Formula	Space group	Case	Functional	Result	observed
Sr3Zr2RuO9	P4/mmm	Y substituting for Sr (site 1 of 2), 1 in 6	r2SCAN	lattice constant a 4.062 Å; lattice constant c 12.28 Å; mean distance from the doped site to its 12 nearest neighbours 2.763 Å; change in volume per atom -0.668 %	-
Tl5Br4I	I4/mmm	-	PBEsol	mean electron effective mass 0.31 electron masses	-
Be2GeSiP4	I-4	-	PBEsol	formation energy -0.34 eV per atom	-
ZrTiMo2C4	P-1	Nb substituting for Zr, 1 in 4	r2SCAN	density of states within about 0.4 eV of the Fermi level 0.308 states/eV per atom	-
MgLa3Al(001) surface	No. 63	5.4 Å thick film	BLYP	work function 1.98 eV	-
K3NiO2	No. 136	-	r2SCAN	volume 21.0 Å³ per atom	K3NiO2 (P41212): volume = 21.34 Å³/atom (diffraction)
CrFe5Ni6	No. 12	neutral Ni_Fe (next to 4 Fe and 8 Ni), cell size N_atoms = 24	r2SCAN	mean outward shift of the defect site's first shell of neighbours -0.021 Å; largest shift of a host atom 0.035 Å	-
Sn2MnTe4(100) surface	No. 12	13.5 Å thick film	HSEsol	theoretical band gap 0.00 eV	-